tetragonal Cl4 Cu1 Hg1 Li1 in I4̄, #82; HSE; computed electronic band gap: 2.2 eV
orthorhombic tungstia in Ibam, #72, start: r²SCAN; GW (G0W0 from r²SCAN); computed electronic band gap: 2.5 eV; vs lab value: WO3 (P21/c): band gap 2.7 eV
rhombohedral Cr1 O2 Rb1 in R3̄m, #166; r²SCAN+rVV10; computed electronic band gap: 2.5 eV
rhombohedral F6 Hg1 Pt1 in R3̄m, #166; HSE; computed electronic band gap: 2.4 eV
monoclinic C2 N2 Ni1 in C2/m, #12; HSE; computed electronic band gap: 3.4 eV; vs lab value: C2 N2 Ni1 (I41/amd): band gap 2.0 eV (powder, diffuse reflectance edge)
cubic red copper oxide in Pn3̄m, #224; HSE; computed electronic band gap: 2.0 eV; vs lab value: band gap 2.17 eV (0 K)
orthorhombic lead carbodiimide in Pnma, #62; HSE; computed electronic band gap: 2.5 eV
β-OsP4 in P-1; r²SCAN; computed electronic band gap: 1.5 eV; vs lab value: band gap 0.6 eV (h, triclinic, powder, 450 to 500 K, thermal gap, twice the resistivity activation energy, resistivity vs temperature)
monoclinic F1 Li4 O4 V1 in P2₁, #4; HSE; computed electronic band gap: 5.9 eV
LuBiSe3 in P21/m; HSE; computed electronic band gap: 2.1 eV
tetragonal I6 Po1 Rb2 in I4/m, #87; DD-RSH-CAM with spin-orbit coupling; computed electronic band gap: 2.2 eV
monoclinic Br7 Hg1 Mn1 W1 in C2, #5; r²SCAN+U+rVV10; computed electronic band gap: 2.0 eV
V2O2(CO3) in C2/c; r²SCAN; computed electronic band gap: 0.0 eV
orthorhombic Ag1 Br3 Cs1 in C222₁, #20; r²SCAN; computed electronic band gap: 0.1 eV
rhombohedral Ag1 Lu1 Se2 in R3̄m, #166; r²SCAN+rVV10; computed electronic band gap: 2.0 eV
orthorhombic F8 Sc2 Sn1 in Cmc2₁, #36; HSE; computed electronic band gap: 4.2 eV